Q: What does DFT (PBEsol) give for Mn4WTa5 (space group #123)?
A: The formation enthalpy is -0.20 eV per atom.

Q: What does rigid-ion Morse (force field) give for BaCaSn2O6 (space group P4/mmm) (remark: without LO-TO splitting)?
A: The maximum zone-center phonon frequency (no LO-TO splitting) is 800 cm⁻¹.

Q: What does DFT (PBEsol) give for HgMg2BN3 (space group #139)?
A: The calculated density is 5.953 g/cc, the mean distance to the closest neighbouring atom is 1.824 Å, the lattice parameter a is 4.526 Å, the lattice constant c is 16.45 Å and the average distance from the Hg site to its first coordination shell is 2.168 Å.

Q: What does HSEsol give for ZnRu2Mo (space group #225)?
A: The N(E) within ~0.2 eV of E_F is 0.119 states/eV per atom, the shear modulus (VRH average) is 128.6 GPa, the isotropic Young's modulus in the Voigt–Reuss–Hill (VRH) scheme is 336.5 GPa, the elastic modulus C11 is 440.5 GPa, the elastic modulus C12 is 219.1 GPa and the elastic modulus C44 is 142.1 GPa.

Q: What does DFT (PBEsol) give for Ga2Mn3Ni3 (space group #47) (remark: not the ground state)?
A: The formation enthalpy is -0.15 eV per atom.

Task: estimate the r2SCAN meta-GGA result for scheelite NbLuO4 (under biaxial strain of +1.6% in the (001) plane).
Answer: electron effective mass m* 2.27 m_0

Task: estimate the DFT (PBEsol) result for RhCo3Ir2 (space group #25).
Answer: formation enthalpy 0.06 eV per atom

Task: estimate the DFT (PBEsol) result for SnAu2Mn (space group #225) (-0.75% uniaxial deformation along [111]).
Answer: atomic volume 17.9 Å3/atom

Task: estimate the DFT-LDA result for TiTa2Mo5 (space group I4/mmm) (-0.8% uniaxial strain along [110]).
Answer: N(E) within ~0.2 eV of E_F 0.765 states/eV per atom

Task: estimate the rSCAN result for Ti3Co2Cu3 (space group P-62m).
Answer: N(E) within ~0.2 eV of E_F 0.573 states/eV per atom

Task: estimate the PET-OMat-S (machine-learned potential) result for Mn3Ru7 (space group #156).
Answer: formation enthalpy 0.03 eV per atom

Q: What does r²SCAN+rVV10 give for Ga4Mn (space group #229) (shear strain of +3% between the [110] and [001] directions) (remark: not the ground state)?
A: The N(E) within ~0.2 eV of E_F is 0.280 states/eV per atom, the spin polarisation in the vicinity of the Fermi level is 67.10 %, the largest local magnetic moment (spin contribution) is 1.120 μ_B, the E(ε) − E(0) is 3.507 meV/atom and the shearing stress (τ) is 2.231 GPa.
In experiments on unstrained Ga4Mn (cubic PtHg4 type, Im-3m), the ordered moment is 0.8 μB (for Mn, 1.5 K, neutron powder diffraction).

Q: What does DFT (PBEsol) give for Pb4GeSe2Te3 (space group #107)?
A: The formation enthalpy is -0.34 eV per atom.

Task: estimate the r2SCAN meta-GGA result for Ca3SeTe2 (space group P-3m1) (on the lattice of Ca3STe2).
Answer: elastic modulus C13 34.97 GPa, elastic modulus C33 82.48 GPa, elastic modulus C44 40.43 GPa, Voigt-Reuss-Hill Poisson ratio ν_VRH 0.241, longitudinal sound speed in the polycrystalline material 4.639 km/s and polycrystalline shear wave velocity 2.708 km/s

Task: estimate the DFT-LDA result for Y4CNS2 (space group P2/m).
Answer: calculated band gap 0.00 eV

Task: estimate the r2SCAN meta-GGA result for FeAsO4 (space group #5).
Answer: largest local magnetic moment (spin contribution) 4.008 μ_B
As measured, FeAsO4 (P21/c) has an ordered moment of 4.01 μB (for Fe, 4.2 K, time-of-flight neutron powder diffraction).

Task: estimate the PBEsol+U result for UPO (space group #129).
Answer: largest local magnetic moment (spin contribution) 2.177 μ_B

Q: What does DFT (PBEsol) give for Hg2SnPb2S5 (space group #160)?
A: The atomic volume is 23.0 Å3/atom.

Task: estimate the r²SCAN+D3(BJ) result for CIn4Cl6O (space group R3m).
Answer: calculated lowest direct band-gap energy E_dir 2.398 eV

Q: What does DFT (PBEsol) give for Pd3InSn2Sb6 (space group R-3)?
A: The formation enthalpy is -0.24 eV per atom.

Q: What does r2SCAN meta-GGA give for ε-Fe3Ge (+2.4% [0001] uniaxial strain, lateral dimensions fixed)?
A: The N(E) within ~0.2 eV of E_F is 0.548 states/eV per atom, the spin polarisation in the vicinity of the Fermi level is -26.65 %, the largest local magnetic moment (spin contribution) is 2.671 μ_B, the E(ε) − E(0) is 6.182 meV/atom and the stress along the uniaxial loading direction (positive for tension) is 6.527 GPa.
Experiment gives unstrained Fe3Ge (hexagonal kagome, Mn3Sn type, P63/mmc) an ordered moment of 2 μB (for Fe).

Q: What does PET-MAD-S 1.6 (machine-learned potential) give for Cd2Ag3CuGe2S2Te6 (space group #1) (4 GPa)?
A: The atomic volume is 26.3 Å3/atom.

Q: What does HSE12s give for Al4Ni (space group #87)?
A: The atomic volume is 14.4 Å3/atom.

Task: estimate the r2SCAN meta-GGA result for HgSrBaGe (space group #131).
Answer: atomic volume 32.2 Å3/atom